Formula, Space group, System, observed, Theory, Remark, Result
rhodium thallium antimonide (Rh6TlSb4), "P-6m2, no. 187", -, -, DFT-r2SCAN, -, net spin moment 0.00 μ_B/atom
neptunium iridium phosphide (NpIrP), "I41md, no. 109", (101)-oriented surface, -, RPBE, -, DFT-RPBE CH3 adsorption energy 0.49 eV
full-Heusler Pd2SbY, -, (110)-oriented surface, -, DFT-r2SCAN, -, WF 3.45 eV
thorium silicide (ThSi2), "I41/amd, no. 141", -, "density = 7.96 g/cm³ (tetragonal, 289 K)", DFT-PBE, -, mass density 7.76 g/cm3; decomposition energy ΔE_d (compound minus competing phases) 8 meV/atom; atomization energy per atom 5.75 eV per atom; DOS at the Fermi level 0.74 per eV per atom
NC–Si–Si–H surface dimer, -, -, -, DFT-PBE, -, E_strain + E_steric 0.10 eV per dimer
Si(111) terminated with 2/3 F and 1/3 SH, -, -, -, DFT-PBEsol, -, reaction energy for surface grafting -0.681 eV per site
H|Si2Ge1|CH3 at +1% strain with 5×10¹² holes per cm², -, -, -, "VASP (PBE, rigid bands)", -, Stark shift of E_g -99 meV
H4O4P2Sr, "C2/c, no. 15", -, -, PBEsol ΔSCF, -, Ce³⁺ Stokes shift 0.28 eV
platinum niobium sulfide (PtNbS2), "P-6m2, no. 187", -, -, DFT-PBE, -, net spin moment 0.00 μ_B/atom
rosiaite (O6PbSb2), -, -, volume = 14.54 Å³/atom (diffraction), DFT-r2SCAN, -, average volume per atom 14.7 Å^3/atom
Tb-Mg-Pt compound TbMgPt, "P-62m, no. 189", -, -, DFT-r2SCAN, 4f levels left out, calculated bandgap energy 0.00 eV
La-Y-Rh compound La2YRh2, "R-3, no. 148", (10-11)-oriented surface, -, r²SCAN+rVV10, -, WF 2.93 eV
Re-Pt compound RePt, "Pmma, no. 51", (101)-oriented surface, -, DFT-PBE, -, γ_surf 2.59 J m-2
"SiO2: α-quartz with 2 C, 1 N and 1 H added, and 2 Si removed, structure b6b00a", -, -, -, DFT-r2SCAN, -, energy referenced to the starting point -0.71 eV
As3Ni4Te2, "R3m, no. 160", -, -, DFT-r2SCAN, -, spin polarization of the current (negative for minority spin) 0.0 %
layer of wurtzite-phase BP 10 micrometres thick containing 2 × 10¹⁵ dopants per cubic centimetre, -, -, -, "PBE bands corrected to HSE06 with PBE electron-phonon scattering, in an energy-diffusion equation", -, field required for an electron-initiated impact ionization coefficient of 10⁴/cm 1.14 MV/cm
silicon grown at 900 °C under a hydrogen partial pressure of 10^0 bar with gallium and tin concentrations of 10^20.35 and 10^20 cm⁻³ respectively, -, -, -, VASP (PBEsol with hybrid band edges), -, log₁₀ of the hole density in cm⁻³ 20.33; acceptor level above the valence band maximum 0.0431 eV; log10 of the solubility limit in cm⁻³ 19.47; thermodynamic supersaturation 0.427 eV
CuGeLa3S7, "P63, no. 173", -, -, DFT-HSE06, -, HSE06 bulk modulus 64 GPa; HSE06 shear modulus G 34 GPa; modulus of elasticity (HSE06) 87 GPa
"CuI with 25% CuBr, doped with 10^18.3 cm⁻³ Li, grown at 225 °C with anion share 1", -, -, -, VASP (PBEsol with hybrid band edges), -, log₁₀ of the hole density in cm⁻³ 18.73; common logarithm of the compensating charge per cubic centimetre 17.07
AcPdP, Immm, -, -, DFT-r2SCAN, -, formation energy from the elements -1.21 eV per atom
"polycrystalline Cu containing 0.11% Zr (grain size 120 nm, Σ5(310) boundaries)", -, -, -, "PBE activation and segregation energies in a Korhonen-type stress, solute and void model", -, log₁₀ of the time to failure in hours 6.39
"polycrystalline Al containing 0.3% Ca (grain size 50 nm, Σ5(310) boundaries)", -, -, -, PBE segregation energy in McLean's isotherm, -, solute concentration in the grain interior 0.044 at%
ClF5LiSb, "P1, no. 1", -, -, r²SCAN+rVV10, -, splitting between the top two valence bands at the VBM 0.24 eV; minimum energy separation to the next conduction band for states near the CBM 4.37 eV; minimum splitting between the top two valence bands near the VBM 0.07 eV
"Si: silicon with 1 Pd and 2 H added, and 1 Si removed, in charge state −1, structure bac314", -, -, -, our DFT code (PBEsol), -, energy referenced to the starting point -0.65 eV
Sc2SnC, P63/mmc, (11-20) surface, -, DFT-r2SCAN, -, WF 2.92 eV
strontium zirconium nitride (SrZrN2), "R-3m, no. 166", -, -, r²SCAN+rVV10, -, mass density 5.94 g/cm3; decomposition energy ΔE_d (compound minus competing phases) -98 meV/atom; atomization energy per atom 6.02 eV per atom
magnesium rhodium iridium carbide (Mg2Rh3Ir3C), "R3m, no. 160", -, -, DFT-r2SCAN, -, average volume per atom 13.6 Å^3/atom
orthorhombic Cl3KMg, -, -, -, r²SCAN+rVV10, -, net spin moment 0.00 μ_B/atom
magnesium zinc oxide (MgZnO2), "R-3m, no. 166", -, -, DFT-r2SCAN, -, formation energy from the elements -2.25 eV per atom
10^18.3 cm⁻³ Li-doped CdTe from growth at 1000 °C and anion share 0.98, -, -, -, our DFT code (r²SCAN), -, log₁₀ of the hole density in cm⁻³ 19.15; acceptor level above the valence band maximum 0.0498 eV; log10 of the solubility limit in cm⁻³ 21.39; thermodynamic supersaturation -0.920 eV
Hf2BBi2, P-3m1, -, -, DFT-r2SCAN, -, mass density 10.94 g/cm3; atomization energy per atom 5.16 eV per atom; DOS at the Fermi level 0.27 per eV per atom
10^18.6 cm⁻³ Na-doped SnS from growth at 400 °C and anion share 1, -, -, -, HSE (33% exact exchange) defect energies in mass action, "in holes, at the solubility limit", log10 doping limit (cm⁻³) 19.45